Simulation summary

| Formula | Space group | Case | Functional | Remark | Result | measured |
|---|---|---|---|---|---|---|
| monoclinic CrVNb4C2N4 | Cm, No. 8 | (100) in-plane biaxial strain of -1.5% | DFT (r2SCAN) | without LO-TO splitting | highest-frequency Γ mode without LO–TO splitting 726 cm-1 | - |
| In2Al5Sb7 | R3m | - | DFT (LDA) | - | theoretical band gap 0.6 eV | - |
| cubic SnMoW6 | Pm-3, No. 200 | - | MS1 | - | DOS within ~0.2 eV of E_F 0.580 states/eV per atom | - |
| tetragonal CuRh3 | P4/mmm, No. 123 | - | DFT (r2SCAN) | - | volume 13 Å³/atom | - |
| cubic aluminium arsenide | - | - | MS2 | - | volume 23 Å³/atom | volume 22.67 Å³/atom (diffraction) |
| rhombohedral BSiPN4 | R3, No. 146 | - | DFT (r2SCAN) | - | orientationally averaged effective hole mass (harmonic average) 1.158 m0 | - |
| orthorhombic In6Cu2YLa | Amm2, No. 38 | - | hybrid DFT (HSE06) | - | formation energy from the elements -0.4 eV/atom | - |
| trigonal Li2TiF6 (lithium hexafluorotitanate) | P-31m, No. 162 | - | vdW-DF2 | - | orientationally averaged effective hole mass (harmonic average) 2.196 m0; G_H 40.76 GPa; Hill Young's modulus E_H 101.1 GPa; C11 110.0 GPa; C12 32.75 GPa | - |
| trigonal Mg5CaAs4 | P-3m1, No. 164 | - | r2SCAN-L | - | theoretical band gap 1.4 eV | - |
| SrSc2O4 | Ama2 | +1% biaxial strain in the (010) plane | r2SCAN+SOC | - | strain energy per atom 1.049 meV/atom; average in-plane stress (σ_xx + σ_yy)/2 (tensile > 0) 0.991 GPa | - |
| CdB2PbO6 | R-3 | - | DFT-PBEsol | - | theoretical minimum vertical band gap 1.827 eV | - |
| monoclinic Cd2SrBa3Sb4 | Cm, No. 8 | - | SCAN | doubtful: it includes the strain energy of another functional's geometry | energy relative to the composition-weighted average of Ba2CdSb2 and Sr2CdSb2 in their Cmc21 forms -9.658 meV/atom | - |
| orthorhombic K4SiGeP4 | I222, No. 23 | ε_[001] = +1%, uniaxial | DFT (r2SCAN) | - | volume 28 Å³/atom | - |
| BiFeB2O6 | R-3 | - | DFT (r2SCAN) | not the ground state | magnetic moment per atom 0.5 μB per atom | - |
| tetragonal ordered Mg0.75Zn0.25Pt | I4/mmm, No. 139 | - | PET-OMAD-S (machine-learned potential) | - | formation energy from the elements -0.8 eV/atom | - |
| tetragonal CuPt5 | P4/mmm, No. 123 | - | PET-OMat-S (machine-learned potential) | - | formation energy from the elements -0.1 eV/atom | - |
| monoclinic AgCuSi2N2O2 | Pm, No. 6 | - | TASK | - | orientationally averaged effective hole mass (harmonic average) 0.731 m0 | - |
| hexagonal SnTi4N2O | P-6m2, No. 187 | - | DFT-PBEsol | - | DOS within ~0.2 eV of E_F 0.523 states/eV per atom; G_H 104.7 GPa; Hill Young's modulus E_H 265.9 GPa; C11 335.6 GPa; C12 126.8 GPa; C13 116.9 GPa | - |
| rhombohedral HgLi4N2 | R-3m, No. 166 | - | DFT (r2SCAN) | - | average electron effective mass 0.48 m0 | - |
| rhombohedral Rh3PtSr2 | R-3m, No. 166 | - | hybrid DFT (HSE06) | - | C33 198.8 GPa; C44 54.70 GPa; Hill-averaged Poisson ratio 0.303; longitudinal wave speed c_L in a polycrystal 4.438 km/s; transverse acoustic velocity v_T in polycrystalline form 2.360 km/s; θ_D from elastic constants 294.2 K | - |
| tetragonal SnLa4S3 | I4/mmm, No. 139 | - | hybrid DFT (HSE06) | - | θ_D from elastic constants 290.6 K | - |
| Heusler InPd2Ti | - | - | DFT (LDA) | - | lowest zone-centre optic mode frequency (negative when imaginary) 95.40 cm-1 | - |
| orthorhombic TiAg2K2S4 | C222, No. 21 | - | DFT (LDA) | - | orientationally averaged effective hole mass (harmonic average) 0.745 m0 | - |
| LaNiZnGe | R3m | - | PET-OMat-S (machine-learned potential) | - | G_H 31.27 GPa; Hill Young's modulus E_H 82.91 GPa; C11 135.8 GPa; C12 68.82 GPa; C13 56.40 GPa; C33 95.39 GPa | - |